Simulation summary

* Zn<sub>4</sub>Ag<sub>4</sub>Cu [I4/mmm]: HISS V/N 15.6 Å3/atom
* cesium auride (CsAu) [Pm-3m], at 2 GPa: PET-OMat-S+D3(BJ) (machine-learned potential) V/N 34.1 Å3/atom; vs observed: CsAu (Pm-3m) at ambient pressure: volume 38.71 Å³/atom (diffraction)
* C54 titanium digermanide, +1% uniaxial strain along [100]: GGA-PBEsol V/N 15.6 Å3/atom; vs observed: unstrained TiGe2 (Fddd): volume 15.97 Å³/atom (diffraction)
* In2Al4As5Sb [P3m1], at 8 GPa: PET-OMat-S (machine-learned potential) V/N 23.8 Å3/atom
* Mg2ZnTe3 [Immm]: GGA-PBEsol V/N 24.8 Å3/atom
* In<sub>2</sub>TeS [Ima2], -1.2% biaxial strain in the (001) plane: r²SCAN V/N 29.5 Å3/atom
* Bi<sub>2</sub>Zn<sub>2</sub>Ba [P-3m1]: BEEF-vdW V/N 33.2 Å3/atom
* V<sub>2</sub>TaHfO<sub>6</sub> [R3]: GGA-PBEsol V/N 10.9 Å3/atom
* KInS2 [Pna21], -1% biaxial strain in the (100) plane: PET-OMAD-S+D3(BJ) (machine-learned potential) V/N 25.5 Å3/atom; vs observed: unstrained KInS2 (C2/c): volume 27.91 Å³/atom (diffraction)
* Zn<sub>3</sub>HgS<sub>3</sub>Se [P3m1]: PET-OMAD-S (machine-learned potential) V/N 21.3 Å3/atom
* Pb3Sn3S4Se2 [P3m1], -1% uniaxial strain along [11-20]: MACE-MPA-0 (machine-learned potential) V/N 27.0 Å3/atom
* ε-dititanium nitride: GGA-PBEsol V/N 12.0 Å3/atom; vs observed: volume 12.37 Å³/atom (diffraction)